| crystal | symmetry | system | method | remark | result | experimental value |
|---|---|---|---|---|---|---|
| ordered Ta₀.₅Nb₀.₅C | Cm, No. 8 | lattice fixed to that of TaNbN₂ | DFT-PBE | - | density of states within about 0.2 eV of the Fermi level 0.749 states/eV per atom | - |
| AlN | Fm3̄m, No. 225 | - | DFT-PBEsol | - | bulk modulus 263 GPa | bulk modulus 295 GPa (powder, diamond anvil cell equation of state) |
| LiC | Immm, No. 71 | under biaxial strain of +4.5% in the (001) plane, other dimensions fixed | MACE-MPA-0 (machine-learned potential) | - | lowest optical phonon at the zone centre (negative if imaginary) 228.9 cm⁻¹ | - |
| Sn₃N₄ | I4̄3d, No. 220 | - | DFT-PBEsol | - | electron effective mass 0.16 electron masses | - |
| ordered Ge₀.₂₅Si₀.₇₅ | R3m, No. 160 | at p = 2 GPa | GW (G0W0@PBE) | - | theoretical smallest direct gap 1.847 eV | - |
| V₂PBr | Amm2, No. 38 | - | DFT-PBE | - | density of states within about 0.4 eV of the Fermi level 0.640 states/eV per atom; largest spin moment on one atom 1.583 μB | - |
| Al₁₂As₉SbP₂ | Pm, No. 6 | under biaxial strain of +2.4% in the (010) plane | DFT-PBE | - | volume 24.4 Å³ per atom | - |
| WAlN2 | P3m1 | - | DFT-PBE | - | volume 11.3 Å³ per atom | - |
| chalcopyrite ZnSiAs₂ | - | under biaxial strain of -3% in the (001) plane, other dimensions fixed | DFT-PBEsol | doubtful | static dielectric constant 13.7 | - |
| MoRu3 | Imm2 | +0.75% uniaxial strain along [001] | LAK | - | theoretical band gap 0.00 eV | - |
| α-quartz SiO₂ | - | under biaxial strain of +1% in the (0001) plane | non-SCC DFTB (tight binding) | - | volume 12.5 Å³ per atom | unstrained SiO2 (P3221): volume 12.55 Å³/atom (diffraction) |
| ordered Cd₀.₅Zn₀.₅Te | P4̄m2, No. 115 | - | PET-OMAD-S (machine-learned potential) | - | formation energy -0.38 eV per atom | - |
| Nb3CN2 | C2/m | - | PET-MAD-S 1.6 (machine-learned potential) | - | bulk modulus 258 GPa | - |
| tetragonal GeO₂ | - | under biaxial strain of -1% in the (001) plane | DFT-PBEsol | - | lattice constant a 4.382 Å; lattice constant c 2.906 Å; density 6.228 g/cm³; mean distance to the nearest neighbour 1.887 Å; shortest distance from Ge to its first shell of neighbours 1.887 Å; longest distance from Ge to its first shell of neighbours 1.894 Å | unstrained GeO2 (P42/mnm): a = 4.407, c = 2.862 Å (powder); unstrained GeO2 (argutite, P42/mnm): density 6.28 g/cm³ (from X-ray cell) |
| Cd3HgZnSe5 | Cm | Cm order with 67% unlike pairs | DFT-PBEsol | - | theoretical band gap 0.21 eV | - |
| Hg₂Zn₅SeTe₆ | Imm2, No. 44 | - | hybrid DFT (HSE06) | - | theoretical band gap 1.26 eV | - |
| Ti₄CN₃ | Pmmm, No. 47 | under biaxial strain of -1% in the (010) plane | GFN1-xTB (tight binding) | - | energy relative to the unstrained cell 2.368 meV/atom; mean in-plane stress, positive in tension -4.332 GPa | - |
| Mn₃Se₂ | P4mm, No. 99 | +6.75% shear deformation between [100] and [001] | DFT (r2SCAN) | - | magnetic moment 2.61 μB per atom | - |
| MgZn4O5 | R3m | -2% biaxial strain in the (10-10) plane | DFT-PBEsol | - | theoretical smallest direct gap 0.869 eV | Zn0.8Mg0.2O (alloy, Fm-3m): smallest direct gap 4.73 eV (film, abstract says band gap) |
| Sn₂Cu₂AuAg₃ | Amm2, No. 38 | under biaxial strain of -2.25% in the (001) plane, other dimensions fixed | DFT-PBEsol | doubtful | energy relative to the unstrained cell 13.71 meV/atom | - |
| Li₄GeCO₆ | C2, No. 5 | at p = 4 GPa | SevenNet-l3i5 (machine-learned potential) | - | volume 9.7 Å³ per atom | - |
| Cu₂AgCo₂ | R3̄m, No. 166 | under biaxial strain of +2.4% in the (0001) plane | PW91 | - | theoretical band gap 0.00 eV | - |
| WCl₆ | Im3̄m, No. 229 | under biaxial strain of +1% in the (001) plane, other dimensions fixed | DFT (LDA) | - | energy relative to the unstrained cell -0.324 meV/atom; mean in-plane stress, positive in tension 0.312 GPa | - |
| GePbCSn | P3m1, No. 156 | at p = 2 GPa | rev-vdW-DF2 | - | lattice constant a 3.588 Å; lattice constant c 15.97 Å; density 7.655 g/cm³; mean distance to the nearest neighbour 2.439 Å; shortest distance from C to its first shell of neighbours 2.141 Å; longest distance from C to its first shell of neighbours 2.264 Å | - |